{"compound": "LaB2O4Cl", "space_group": "P-1", "method": "DFT (PBEsol)", "calculated widest gap near the Fermi level [eV]": 4.671, "calculated gap between filled and empty levels [eV]": 4.671}
{"compound": "GeSi3O8", "space_group": "P2/m", "system": "Ga substituting for Si (site 2 of 2), 1 in 12", "method": "DFT (r2SCAN)", "calculated widest gap near the Fermi level [eV]": 4.711, "calculated gap between filled and empty levels [eV]": 0.000}
{"compound": "InGa3Te2Se2", "space_group": "P3m1", "system": "Sn incorporated on the Ga sublattice (next to 1 Ga and 3 Se), substituted fraction x = 1/12", "method": "PBE+D3(BJ)", "lattice constant a [Å]": 4.019, "lattice constant c [Å]": 16.52, "mean distance from the doped site to its 4 nearest neighbours [Å]": 2.680, "change in volume per atom [%]": 0.746}
{"compound": "Mo-Ru compound MoRu", "space_group": "P-6m2", "system": "(11-20) face, t_film = 4.1 Å", "method": "DFT (r2SCAN)", "mean distance to the nearest neighbour [Å]": 2.511, "distance between the film's outermost nuclei [Å]": 2.512, "shortest distance between two atoms [Å]": 2.461}
{"compound": "Li2VO2F (lithium vanadium oxyfluoride)", "system": "thin film exposing the (100) face, thickness: approx. 9 Å, indexing: ordered cell, substitution: Ni for outermost V", "method": "DFT (PBEsol)", "remark": "doubtful", "largest spin moment on one atom [μB]": 0.851}
{"compound": "NiAs-type chromium(II) selenide", "experiment": "volume 17.97 Å³/atom (diffraction)", "method": "DFT (PBE)", "remark": "not the ground state", "volume [Å³/atom]": 18.8}
{"compound": "Ni2Cu5", "space_group": "C2/m", "method": "MACE-MPA-0 (machine-learned potential)", "remark": "without LO-TO splitting", "highest zone-center phonon frequency [cm-1]": 242}
{"compound": "CsCl", "system": "(110) film, about 14 Å thick", "method": "PBE0+D3(BJ)-ATM", "calculated band gap [eV]": 6.23}
{"compound": "LiAlPI", "space_group": "R3m", "method": "PBE+D3", "density of states within about 0.4 eV of the Fermi level [states/eV per atom]": 0.185}
{"compound": "NbVP2", "space_group": "Imm2", "method": "PET-MAD-S 1.6 (machine-learned potential)", "remark": "without LO-TO splitting", "highest zone-center phonon frequency [cm-1]": 389}
{"compound": "SrCaAsI", "space_group": "Pmm2", "method": "PBE0@PBE", "calculated widest gap near the Fermi level [eV]": 2.075, "calculated gap between filled and empty levels [eV]": 2.075}
{"compound": "rutile germanium dioxide", "system": "P incorporated on the O sublattice, substituted fraction x = 1/16", "method": "DFT (PBE)", "lattice constant a [Å]": 4.641, "lattice constant c [Å]": 2.955, "mean distance from the doped site to its 3 nearest neighbours [Å]": 2.217, "change in volume per atom [%]": 8.425}
{"compound": "SiO2", "system": "(100) film, about 8 Å thick, with S for the outermost O", "method": "DFT (PBE)", "electron affinity [eV]": 3.66}
{"compound": "K4ZnAs2 (potassium zinc arsenide)", "space_group": "R-3m", "system": "neutral K vacancy defect (9-fold site), 28 atoms/cell", "method": "DFT (r2SCAN)", "net spin moment of the cell [μB]": 1, "largest spin moment on one atom [μB]": 0.064}
{"compound": "ordered NiGe0.5Si0.5", "space_group": "P2_1/m", "method": "DFT (PBEsol)", "density of states within about 0.2 eV of the Fermi level [states/eV per atom]": 0.315}
{"compound": "ordered Sc0.5Al0.5N", "space_group": "R-3m", "system": "C incorporated on the N sublattice, substituted fraction x = 1/14", "method": "DFT (LDA)", "remark": "doubtful: it includes the strain energy of another functional's geometry", "substitution energy [eV]": 4.72}
{"compound": "Sn2Te3Se", "system": "sheet", "method": "DFT (PBE)", "remark": "doubtful: it includes the strain energy of another functional's geometry", "formation energy [eV/atom]": -0.09}
{"compound": "AlYO3 (aluminum yttrium oxide)", "space_group": "P3m1", "system": "(11-20) face, t_film = 9.9 Å", "method": "HSE06@PBE", "ionization energy [eV]": 7.18}
{"compound": "TiVSi4 (titanium vanadium silicide)", "space_group": "Amm2", "system": "(0 1 0) face, t_film = 7.0 Å", "method": "DFT (PBE)", "mean distance to the nearest neighbour [Å]": 2.453, "distance between the film's outermost nuclei [Å]": 5.657, "shortest distance between two atoms [Å]": 2.376}
{"compound": "marcasite FeS2", "space_group": "Pnnm", "system": "(010) surface, 13.5 Å film", "method": "DFT (PBE)", "remark": "doubtful", "surface energy [J/m2]": 1.19}
{"compound": "2H-Si0.5Ge0.5", "system": "(10-10) face, 10.3-Å-thick slab passivated with hydrogen", "method": "DFT (PBE)", "distance between the film's outermost nuclei other than H [Å]": 7.886, "shortest distance between two atoms other than H [Å]": 2.407}
{"compound": "Ta3S2O2", "space_group": "Pm", "method": "rSCAN", "density of states within about 0.4 eV of the Fermi level [states/eV per atom]": 0.331}
{"compound": "LaFeSi", "space_group": "P4/nmm", "system": "Mn substituting for Fe, 1 in 8", "method": "DFT (PBE)", "density of states within about 0.4 eV of the Fermi level [states/eV per atom]": 0.883, "spin polarisation near the Fermi level [%]": -12.97, "net spin moment of the cell [μB]": 2.586, "largest spin moment on one atom [μB]": 2.138}
{"compound": "Ag2CO3 (silver carbonate)", "space_group": "P2_1/m", "method": "DFT (PBEsol)", "shortest distance between two atoms [Å]": 1.286}
{"compound": "cubic cobalt diselenide", "space_group": "Pa-3", "system": "(0 0 1) face, t_film = 5.8 Å", "method": "DFT (r2SCAN)", "remark": "doubtful: it includes the strain energy of another functional's geometry", "surface energy [J/m2]": 0.37}
{"compound": "Zr-Os compound ZrOs", "space_group": "Pm-3m", "system": "(1 1 0) face, t_film = 13.9 Å", "method": "DFT (LDA)", "remark": "doubtful: it includes the strain energy of another functional's geometry", "surface energy [J/m2]": 2.67}
{"compound": "molybdenum trioxide-II", "system": "2D sheet, 1-layer", "experiment": "MoO3 (orthorhombic alpha-MoO3, Pnma): smallest direct gap 3.2 eV (nanostructure, diffuse reflectance spectroscopy)", "method": "DFT (PBEsol)", "calculated smallest direct gap [eV]": 2.440}
{"compound": "ordered Sn0.25Si0.75", "space_group": "Pmma", "system": "(1 0 0) face, 7.9-Å-thick slab passivated with hydrogen", "method": "DFT (r2SCAN)", "electron affinity [eV]": 3.65}
{"compound": "Hf-Au-Zn compound Hf4AuZn", "space_group": "C2/m", "system": "(1 0 0) face, t_film = 22.7 Å", "method": "DFT (PBEsol)", "surface energy [J/m2]": 2.76}
{"compound": "ordered MoSe1.25S0.75", "space_group": "Cm", "system": "neutral Se vacancy defect (site 2 of 5), 24-atom host supercell, chemical potentials taken from the elemental phases", "method": "DFT (r2SCAN)", "remark": "doubtful: it includes the strain energy of another functional's geometry", "formation energy [eV]": 2.71}
{"compound": "IrCuAl4", "space_group": "R-3m", "system": "neutral H interstitial, 24-atom cell, from the pure elements", "method": "PET-MAD-S 1.6 (machine-learned potential)", "formation energy [eV]": 0.32}
{"compound": "bcc iron", "system": "(0 0 1) face, t_film = 4.2 Å", "method": "DFT (r2SCAN)", "net magnetic moment [μB/atom]": 3.03}